Computed values

HgIn2Te4 (I-42m)
functional: PBE+D3
mean atomic volume: 34.5 Å^3/atom
lab value: HgIn2Te4 (I-4): volume 33.81 Å³/atom (diffraction)

GdIn3 (Pm-3m)
functional: PBE0
mean atomic volume: 25.0 Å^3/atom

wurtz-kesterite Li2ZnSnSe4
functional: LAK
mean atomic volume: 25.9 Å^3/atom
lab value: volume 24.45 Å³/atom (296 K, diffraction)

chiolite Na5Al3F14
functional: DFT-HSE06
mean atomic volume: 11.8 Å^3/atom
lab value: volume 11.63 Å³/atom (diffraction)

rock-salt ThN
functional: MS2
mean atomic volume: 16.9 Å^3/atom
lab value: volume 17.01 Å³/atom (diffraction)

rhombohedral SbI3 (R-3)
functional: DFT-r2SCAN
mean atomic volume: 44.3 Å^3/atom
lab value: volume 42.20 Å³/atom (diffraction)

Mn2Mo3O8 (P63mc)
functional: PBE+D3
remark: D3 may have made this false
mean atomic volume: 11.3 Å^3/atom
lab value: volume 11.48 Å³/atom (293 K, diffraction)

rock-salt CoO (Fm-3m)
functional: r²SCAN0
mean atomic volume: 9.5 Å^3/atom
lab value: volume 9.65 Å³/atom (diffraction)

NiAs-type PtSn (P63/mmc)
functional: vdW-DF2
mean atomic volume: 23.3 Å^3/atom
lab value: volume 19.91 Å³/atom (diffraction)

Ba3V4O13 (C2/c)
functional: HSEsol
mean atomic volume: 16.4 Å^3/atom
lab value: volume 16.68 Å³/atom (diffraction)

Bi7O5F11 (C2)
functional: PBE0
remark: it relaxed far from the starting structure
mean atomic volume: 15.2 Å^3/atom
lab value: volume 14.85 Å³/atom (293 K, diffraction)

Th2S3 (Pnma)
functional: PET-OMATPES (a learned potential that was trained on r²SCAN), at its own relaxed structure and not DFT's
mean atomic volume: 23.5 Å^3/atom
lab value: volume 23.61 Å³/atom (diffraction)

o-Ni4B3
functional: DFT-r2SCAN
mean atomic volume: 8.2 Å^3/atom
lab value: volume 8.36 Å³/atom (diffraction)

1T-TiTe2 (P-3m1)
functional: DFT-PBE
mean atomic volume: 28.6 Å^3/atom
lab value: volume 26.76 Å³/atom (diffraction)

Cu2MnAl Heusler alloy (Fm-3m)
functional: AM05
mean atomic volume: 12.5 Å^3/atom
lab value: volume 13.17 Å³/atom (diffraction)

K2Mn(SO4)2·2H2O (P-1)
functional: r²SCAN+U
mean atomic volume: 11.8 Å^3/atom
lab value: volume 11.94 Å³/atom (diffraction)